Simulation summary

Ca₄AsSbO (space group I4mm), +1.6% isotropic strain within the (100) plane
functional: GW (G0W0 from PBE)
calculated band-gap energy: 2.20 eV

ordered In₀.₅Al₀.₅N (space group P3m1)
functional: GW (G0W0 from r2SCAN)
calculated band-gap energy: 2.16 eV
measured: In0.5Al0.5N (alloy, wurtzite, P63mc): optical gap = 2.56 eV (film, sputtered on sapphire, degenerate n-type 10^20-10^21 cm-3, Burstein-Moss shifted)

BaSiN₂ (space group I4̄2d)
functional: WC
calculated band-gap energy: 2.16 eV
measured: BaSiN2 (Cmce): optical gap = 4.1 eV (roughly, at an unstated temperature)

LuScSe₂BrCl (space group Pmm2)
functional: rVV10
calculated band-gap energy: 1.37 eV

Rb3Ag3Sb2 (space group R-3m)
functional: r²SCAN
calculated band-gap energy: 1.54 eV

w-boron nitride (space group P6₃mc)
functional: HSE
calculated band-gap energy: 6.54 eV
measured: BN (phase not stated): band gap = 6.4 eV (300 K, indirect)

LiNbO3-type MgTiO3 (space group R3c), -1% biaxial strain in the (10-10) plane
functional: HSE
calculated band-gap energy: 5.14 eV
measured: unstrained MgTiO3 (geikielite, R-3): band gap = 3.7 eV

Pb₃Sn₃SeS₅ (space group Cm), (100) in-plane biaxial strain of +1.5%, no out-of-plane cell relaxation
functional: r2SCANh
calculated band-gap energy: 1.19 eV

zincblende cadmium(II) sulfide, ε_[001] = +1%, uniaxial
functional: HSE
calculated band-gap energy: 1.88 eV
measured: unstrained CdS (sphalerite, F-43m): band gap = 2.42 eV (298 K)

SbSeCl (space group R3m)
functional: DD-PBE0
calculated band-gap energy: 1.41 eV

Sr4SeSBr4 (space group C2/m)
functional: DD-r2SCANH
calculated band-gap energy: 5.80 eV

gold (Au) (space group Fm3̄m), ε_[001] = -3%, uniaxial
functional: HISS
calculated band-gap energy: 0.00 eV
measured: unstrained Au (Fm-3m): band gap = 0 eV (a metal, no gap)

Na₄AuIBrCl (space group P2/m), +1.6% strain along the [001] axis, no transverse cell relaxation
functional: r2SCAN+rVV10
calculated band-gap energy: 2.73 eV

Sr2TeH2 (space group I4/mmm)
functional: HSE
calculated band-gap energy: 2.38 eV

GaAlAsSb (space group R3m), -3% isotropic strain within the (0001) plane
functional: HSE
calculated band-gap energy: 0.34 eV

CsPbO₆I (space group P312)
functional: HSE
calculated band-gap energy: 3.16 eV

SnPbSSe (space group Cm)
functional: r2SCAN+rVV10+SOC
remark: doubtful: the gap is so narrow that the bands may be crossed or inverted
calculated band-gap energy: 0.04 eV

titanium(I) fluoride (TiF) (space group R3̄m), +1% isotropic strain within the (0001) plane
functional: PBEsol+DMFT
calculated band-gap energy: 0.00 eV

Pt₃Ag₅ (space group R3̄m)
functional: LAK
calculated band-gap energy: 0.00 eV

tellurium (Te) (space group P3₁21), ε_[0001] = -0.5%, uniaxial
functional: PBEsol+D3(BJ)
remark: doubtful: it relaxed to a cell whose proportions differ from the given one's by over 8%
calculated band-gap energy: 0.00 eV
measured: unstrained Te (P3121): band gap = 0.33 eV (0 K)

K₆OTe₂ (space group Fm3̄m)
functional: GGA-PBEsol
calculated band-gap energy: 1.41 eV

Lu2Ag2Se3S (space group Cm), at 2 GPa
functional: HSE
calculated band-gap energy: 2.61 eV

Be₂ZnCd₃Te₆ (space group P1)
functional: HSE
calculated band-gap energy: 2.33 eV

A15 triniobium germanide
functional: HSE
calculated band-gap energy: 0.00 eV
measured: band gap = 0 eV (a metal, no gap)

Ga₃Al₃As₄Sb₂ (space group Cm)
functional: HISS+SOC
calculated band-gap energy: 0.92 eV

Al₂In₂PAs₃ (space group C2/m), (001) in-plane biaxial strain of +3.6%, no out-of-plane cell relaxation
functional: HSE
calculated band-gap energy: 0.00 eV

rutile-type zirconium oxide
functional: HSE12s
calculated band-gap energy: 5.51 eV
measured: ZrO2 (phase not stated): band gap = 5.8 eV (gate oxide)

CdHgTe2 (space group P-4m2), 1 + 1 superlattice
functional: GW (G0W0 from r2SCAN)
calculated band-gap energy: 0.53 eV

ordered W₀.₂₅Mo₀.₇₅Te₂ (space group Imm2), +3% isotropic strain within the (010) plane
functional: GW (G0W0 from r2SCAN)
calculated band-gap energy: 0.80 eV

YInS₂ (space group R3̄m), in the unit cell of YInSe₂
functional: SOGGA
calculated band-gap energy: 0.95 eV

TiRuIrPt (space group Pmmm)
functional: AM05
calculated band-gap energy: 0.00 eV

Zn₂YSi₂ (space group P4/mmm)
functional: GGA-PBEsol
calculated band-gap energy: 0.00 eV